Simulation summary

| formula | symmetry | case | functional | remark | result | observed |
|---|---|---|---|---|---|---|
| Sc16Ni3Pd5 | R3m | - | r²SCAN | - | ρ 5.08 g cm⁻³; energy above the lowest-energy combination of other phases -1 meV atom⁻¹; cohesion energy 4.66 eV atom⁻¹; N(EF) 0.88 per eV per atom | - |
| NiP3 | Im-3 | interstitial He | r²SCAN | - | binding energy of an extra helium atom to the host lattice -0.16 eV; change in cell volume induced by one extra helium atom 0.8 Å³; change in total magnetization of the cell upon insertion of one He atom 0.00 Bohr magnetons | - |
| Be2GeSiAs4 | I-4 | interstitial H | r2SCAN+rVV10, against HSE06's band edges | - | donor level below the CBM 0.52 eV; acceptor level above the VBM 0.73 eV; ionization energy of the deepest defect level, measured from the nearer band edge 0.52 eV; E_f(H_i⁺, EF = E_VBM) 1.44 eV | - |
| Hg2In8SnSe3S13 | R3m | - | r2SCAN+rVV10 | - | shear modulus μ 23 GPa; Young's modulus E 61 GPa | - |
| TiAl2Ge | I-4m2 | (111) face | LDA | - | surface energy σ 1.51 J/m² | - |
| ordered Mg0.5Cd0.5Se | P-4m2 | (100) face, against: water | r2SCAN+rVV10 | from the mean of two faces 0.3 eV apart | ionisation energy I at the semilocal level 6.27 eV; electron affinity Eea calculated with a semilocal XC functional 4.14 eV | - |
| BaHfSb2 | R-3m | - | r²SCAN | - | magnetic moment per atom 0.00 μB/atom | - |
| ordered BeTe0.8Se0.2 | I-4 | - | HSEsol | - | average volume per atom 20.8 A^3/atom | - |
| MgFe2O4 | P2/c | - | r²SCAN | - | ρ 4.57 g cm⁻³; energy above the lowest-energy combination of other phases -22 meV atom⁻¹; cohesion energy 5.28 eV atom⁻¹ | MgFe2O4 (spinel, Fd-3m): density = 4.547 g/cm³ (X-ray) |
| Ti4Mn2CoSn | R-3m | - | r²SCAN | - | K0 97 GPa | - |
| HfTi8Si15O48 | P1 | - | r2SCANh | - | average volume per atom 11.8 A^3/atom | - |
| LaNiF6 | P-1 | - | r2SCAN+U | - | K0 81 GPa | - |
| CdPdIn2Te4 | I-42m | - | r2SCAN+rVV10 | - | E_f -0.36 eV atom⁻¹ | - |
| Ca3Tm2Ge3O12 | Ia-3d | - | r²SCAN | - | E_f -2.96 eV atom⁻¹ | - |
| NiAs-type MgTe | - | - | r²SCAN | - | E_f -1.00 eV atom⁻¹ | MgTe (P63mc): formation enthalpy = -208 kJ/mol (powder, tabulated experimental enthalpy) |
| SrNiO3 | R-3m | - | r2SCAN+U | - | ρ 5.58 g cm⁻³; energy above the lowest-energy combination of other phases 63 meV atom⁻¹ | - |